Q: What does r²SCAN give for Ag3In4Ni5 in P3m1 (+4.5% uniaxial strain parallel to [11-20])?
A: The lattice constant a is 4.345 Å, the lattice constant c is 11.06 Å, the density is 9.569 g/cm³, the mean distance to the nearest neighbour is 2.630 Å, the shortest distance from Ag to its first shell of neighbours is 2.626 Å and the longest distance from Ag to its first shell of neighbours is 3.376 Å.

Task: estimate the PET-OMat-S (machine-learned potential) result for BaFe2O6Sr in P4/mmm (+2.25% shear, axes [001] and [100]).
Answer: energy relative to the unstrained cell 1.727 meV/atom and shear stress 1.952 GPa

Task: estimate the r²SCAN result for NaCl-type SSn.
Answer: density 5.106 g/cm³, mean distance to the nearest neighbour 2.905 Å, lattice constant a 5.810 Å and mean distance from the Sn site to its 6 nearest neighbours 2.905 Å
In the lab, it shows a = 5.8 Å (NaCl type, 298 K). In the lab, SSn (orthorhombic, Pnma) shows a density of 5.08 g/cm³.

Task: estimate the HSE result for IrPdNi4Ge4Si2 in I4mm (+1.6% biaxial strain in the (100) plane).
Answer: volume 13.9 Å³ per atom

Q: What does HSE give for Ta2Ni2AlIn in P-4m2 (on the lattice of Ta2Pt2AlIn)?
A: The calculated band gap is 0.29 eV.

Task: estimate the HSE result for AsBr2ClSr3 in P4/mmm.
Answer: lattice constant a 6.175 Å, lattice constant c 6.283 Å, density 3.695 g/cm³, mean distance to the nearest neighbour 3.088 Å, shortest distance from Cl to its first shell of neighbours 3.088 Å and longest distance from Cl to its first shell of neighbours 3.088 Å

Task: estimate the SG4 result for Mg2S4Sn in I-42m.
Answer: elastic constant C13 25.64 GPa, elastic constant C33 34.19 GPa, elastic constant C44 21.34 GPa, Poisson's ratio (Hill average) 0.315, longitudinal speed of sound in a polycrystal 3.869 km/s and transverse speed of sound in a polycrystal 2.010 km/s

Task: estimate the HSE06+D3(BJ) result for I2Sb in C2/m.
Answer: volume 36.6 Å³ per atom

Task: estimate the r²SCAN+rVV10 result for SrCaCu4O6 in P21/m.
Answer: formation energy -1.55 eV per atom

Task: estimate the v2-sregTM result for I2PdTe in P21/m (remark: doubtful: this method may have relaxed the cell to another structure than the given one).
Answer: density of states within about 0.2 eV of the Fermi level 0.082 states/eV per atom

Q: What does r²SCAN give for NiGaSn2O6 in R3?
A: The calculated band gap is 0.00 eV.

Task: estimate the r²SCAN result for AcCsSe2 in P63/mmc (at the lattice parameters of CsAcTe2).
Answer: calculated band gap 2.68 eV

Task: estimate the DFT-LDA result for AgCo2Ir2Ni in Amm2 (magnetic configuration: parallel).
Answer: net magnetic moment 0.65 μB per atom

Task: estimate the r²SCAN result for Ta3HfO8 in P2/c.
Answer: volume 10.3 Å³ per atom

Q: What does r²SCAN give for Al2Co3Ir2Pt in Pmmm ((001) in-plane biaxial strain of -0.5%)?
A: The lattice constant a is 3.690 Å, the lattice constant b is 3.691 Å, the lattice constant c is 7.697 Å, the density is 12.83 g/cm³, the mean distance to the nearest neighbour is 2.604 Å and the shortest distance from Ir to its first shell of neighbours is 2.598 Å.

Q: What does r²SCAN-L give for LiAg2SbCl6 in R3 (remark: doubtful: it includes the strain energy of another functional's geometry)?
A: The formation energy is -1.01 eV per atom.

Q: What does HSE give for CsRbOsO4 in I-4?
A: The bulk modulus is 14 GPa.

Q: What does r²SCAN give for Sn3Te5Zn2 in R-3m (at p = 2 GPa)?
A: The lattice constant a is 4.252 Å, the lattice constant c is 52.60 Å, the density is 6.805 g/cm³, the mean distance to the nearest neighbour is 2.999 Å, the shortest distance from Te to its first shell of neighbours is 2.899 Å and the longest distance from Te to its first shell of neighbours is 3.105 Å.

Task: estimate the HSE result for K4NbO12Ta3 in Im-3m.
Answer: formation energy -2.74 eV per atom

Q: What does HSE give for F4OW in C2/c (at the lattice parameters of ReOF4)?
A: The calculated smallest direct gap is 6.203 eV.

Q: What does HSE give for ordered In0.625Ga0.375Bi in C2/m?
A: The formation energy is 0.09 eV per atom.

Task: estimate the GGA-PBEsol result for Cr4Mg in I4/m (at the lattice parameters of Cr4Al).
Answer: elastic constant C33 396.3 GPa, elastic constant C44 61.09 GPa, Poisson's ratio (Hill average) 0.357, longitudinal speed of sound in a polycrystal 7.078 km/s, transverse speed of sound in a polycrystal 3.334 km/s and elastic Debye temperature 492.7 K

Task: estimate the HSE06+D3 result for C8H6O4S2W in P-1 (at p = 2 GPa).
Answer: lattice constant a 6.585 Å, lattice constant b 7.160 Å, lattice constant c 11.82 Å, density 2.761 g/cm³, mean distance to the nearest neighbour 1.239 Å and shortest distance from O to its first shell of neighbours 1.144 Å
Experiment gives C8H6O4S2W (P-1) a = 6.878, b = 7.6, c = 12.318 Å (single crystal, 100 K, single-crystal X-ray diffraction, on the paper's own axes).

Q: What does r²SCAN give for CuNiRu in Imm2 (at p = 2.5 GPa)?
A: The density of states within about 0.2 eV of the Fermi level is 1.369 states/eV per atom and the mean Fermi velocity is 2.153 10⁵ m/s.